Computed values

| formula | space group | system | functional | remark | result | expt. |
|---|---|---|---|---|---|---|
| MoAl3 | #139 | - | r2SCAN meta-GGA | - | frequency of the lowest Γ-point optical mode (negative values denote imaginary frequencies) 204.4 cm⁻¹ | - |
| NaFeHf2O6 | #38 | - | LAK | not the ground state | magnetization M 0.50 μB per atom | - |
| 4H-silicon carbide | - | - | PET-OMat-S (machine-learned potential) | without LO-TO splitting | highest phonon wavenumber at q = 0 (without LO–TO splitting) 902 cm⁻¹ | SiC (3C (zinc blende), F-43m): highest zone-centre phonon 797.5 cm⁻¹ (292 K, FTIR reflectance) |
| YbSi | #63 | - | r2SCAN+D3(BJ) | 4f levels left out | calculated band gap 0.00 eV | - |
| wurtzite indium nitride | - | - | PW91 | - | bulk modulus B_0 125 GPa | bulk modulus 125 GPa (wurtzite, X-ray diffraction) |
| AlV | #187 | (0001) biaxial strain, ε = -0.75% | DFT (PBEsol) | - | unit cell dimension a 2.710 Å; length of lattice vector c 4.389 Å; crystal density 4.635 g/cm3; average distance from each atom to its closest neighbor 2.695 Å; smallest first-neighbour distance of aluminum 2.695 Å; maximum first-shell bond length around aluminum 2.710 Å | - |
| AlB5P6 | #8 | under uniaxial strain of -1.6% in the [100] direction | DFT (PBEsol) | - | calculated band gap 0.69 eV | - |
| VMoI6 | #162 | - | vdW-DF-cx | - | E_form -0.74 eV per atom | - |
| Mg3CdZn2Se6 | #156 | - | DFT (PBEsol) | - | directionally averaged hole effective mass (harmonic mean) 0.440 mₑ | - |
| TiMoN2 | #156 | - | DFT (PBEsol) | - | N(E) within ~0.2 eV of E_F 0.432 states/eV per atom; average Fermi velocity 2.441 10⁵ m/s | - |
| PbGe | #186 | (11-20) biaxial strain, ε = +1.5% | DFT (PBEsol) | - | N(E) within ~0.2 eV of E_F 0.187 states/eV per atom; average Fermi velocity 4.847 10⁵ m/s; strain energy 3.593 meV atom⁻¹; avg. in-plane stress (+ = tension) 1.206 GPa | - |
| CrSe2O6 | #14 | - | PET-OMat-S (machine-learned potential) | - | V/N 15.3 Å3/atom | - |